{"compound": "zirconium germanate (ZrGeO4)", "space_group": "I4_1/amd", "method": "rigid-ion Morse (force field)", "K0 [GPa]": 234, "lab value": "ZrGeO4 (I41/a): bulk modulus = 238 GPa (high-pressure angle-dispersive powder X-ray diffraction)"}
{"compound": "Sr3Al2Ge4(110) surface", "space_group": "C2/m", "system": "3.9 Å thick film", "method": "DFT-r2SCAN", "E_vac − E_VBM [eV]": 2.90}
{"compound": "YRhPdIn(110) surface", "space_group": "F-43m", "system": "4.7 Å thick film", "method": "HISS", "density of states N(E) averaged over approximately EF ± 0.2 eV [states/eV per atom]": 0.405}
{"compound": "ZrMoAl6", "space_group": "P4/mmm", "system": "neutral Mo vacancy, supercell of 32 atoms", "method": "DFT-r2SCAN", "average outward relaxation of the first-neighbor shell around the defect [Å]": -0.007, "maximum displacement of a host atom from its unrelaxed position [Å]": 0.100}
{"compound": "Rb2AgCoCl6(10-10) surface", "space_group": "P-3m1", "system": "5.9 Å thick film", "method": "N12-SX", "calculated Eg [eV]": 2.63}
{"compound": "NaH3O2", "space_group": "Pbca", "method": "DFT (LDA)", "calculated Eg [eV]": 4.31}
{"compound": "Pd2NiTe6", "space_group": "P-31m", "method": "PBEsol+DMFT", "long-time d-shell moment in the paramagnet (maximum over sites) [μ_B]": 0.085, "largest instantaneous d-shell moment m_inst [μ_B]": 1.016}
{"compound": "HfTi2VSe8", "space_group": "P2/m", "method": "r2SCAN+D3(BJ)", "magnetization M [μB per atom]": 0.11}
{"compound": "In3AlSe6", "space_group": "Cm", "system": "Zr dopant on an In site (4-fold site), substituted fraction x = 1/12", "method": "r2SCAN+D3(BJ)", "remark": "doubtful", "total magnetic moment per cell [μ_B]": 0.375, "maximum spin magnetic moment on a single atom [μ_B]": 0.067}
{"compound": "rocksalt lead(II) sulfide", "system": "Ge dopant on a S site, substituted fraction x = 1/16", "method": "r2SCAN+rVV10", "remark": "doubtful: the moment doesn't fit the electron count, so bands are partly filled on this k-mesh", "calculated HOMO-LUMO energy gap ΔEHL [eV]": 0.000}
{"compound": "BaSr2FeSn2O9", "space_group": "P-3m1", "method": "HISS", "density of states N(E) averaged over approximately EF ± 0.4 eV [states/eV per atom]": 0.073, "spin polarization P close to the Fermi level [%]": 99.99, "maximum spin magnetic moment on a single atom [μ_B]": 3.852}
{"compound": "Ge3Si", "space_group": "Pmc2_1", "system": "neutral antisite Si on the Ge sublattice (site 3 of 3), 32-atom simulation cell, Ge-rich chemical potentials", "method": "MS1", "remark": "doubtful: it includes the strain energy of another functional's geometry", "E_f [eV]": -0.15}
{"compound": "SrPdSb", "space_group": "P6_3/mmc", "method": "PET-OMat-S (machine-learned potential)", "C44 [GPa]": 19.68, "Poisson's ratio (Voigt–Reuss–Hill average)": 0.352, "longitudinal sound velocity vl (polycrystalline) [km/s]": 3.520, "polycrystalline shear wave velocity [km/s]": 1.681, "Debye temperature from elastic wave velocities [K]": 185.7}
{"compound": "Fe3Co3PdNi9", "space_group": "Pm", "method": "DFT-r2SCAN", "a [Å]": 7.035, "lattice parameter b [Å]": 3.537, "unit-cell parameter c [Å]": 7.150}
{"compound": "Zr6C3O2", "space_group": "C2/m", "method": "DFT-r2SCAN", "enthalpy of formation [eV/atom]": -1.72}
{"compound": "TiMoSi4", "space_group": "C2/m", "method": "DFT-r2SCAN", "density of states N(E) averaged over approximately EF ± 0.4 eV [states/eV per atom]": 0.430}
{"compound": "La2Pd6B(0001) surface", "space_group": "R-3m", "system": "10.3 Å thick film", "method": "DFT-HSE06", "density of states N(E) averaged over approximately EF ± 0.2 eV [states/eV per atom]": 0.265}
{"compound": "Cs2Rb2AgAu3S2Se2", "space_group": "P1", "method": "DFT-r2SCAN", "excess enthalpy over a mechanical mixture of Amm2 CsRbAg2SSe and Amm2 CsRbAu2SSe [meV/atom]": -5.429}
{"compound": "LaRu2Sb2", "space_group": "I4/mmm", "method": "MACE-MPA-0 (machine-learned potential)", "C44 [GPa]": 30.74, "Poisson's ratio (Voigt–Reuss–Hill average)": 0.341, "longitudinal sound velocity vl (polycrystalline) [km/s]": 4.056, "polycrystalline shear wave velocity [km/s]": 1.995, "Debye temperature from elastic wave velocities [K]": 238.4}
{"compound": "cadmium(II) oxide (CdO)", "space_group": "Pm-3n", "system": "(111) surface, 5.4 Å thick film", "method": "DFT-PBEsol", "E_surf [J/m^2]": 0.60, "lab value": "CdO (Fm-3m): mean surface energy = 0.5 J/m² (rough surface enthalpy from heat of dissolution of powder, heat of solution calorimetry)"}
{"compound": "Mg14GaSn", "space_group": "P-6m2", "system": "neutral antisite Ga on the Mg sublattice (next to 2 Ga and 10 Mg), supercell of 32 atoms", "method": "DFT-HSE06", "density of states N(E) averaged over approximately EF ± 0.4 eV [states/eV per atom]": 0.366}
{"compound": "Cu4In2SnSb", "space_group": "Pm", "method": "DFT-HSE06", "calculated Eg [eV]": 0.00}
{"compound": "MgPb3S2Se2", "space_group": "R3m", "system": "(11-20) surface, 6.2 Å film", "method": "DFT-PBEsol", "EA [eV]": 3.96}
{"compound": "2H-YCuO2(11-20) surface", "space_group": "P6_3/mmc", "system": "8.8 Å thick film", "method": "DFT-PBEsol", "E_surf [J/m^2]": 1.07}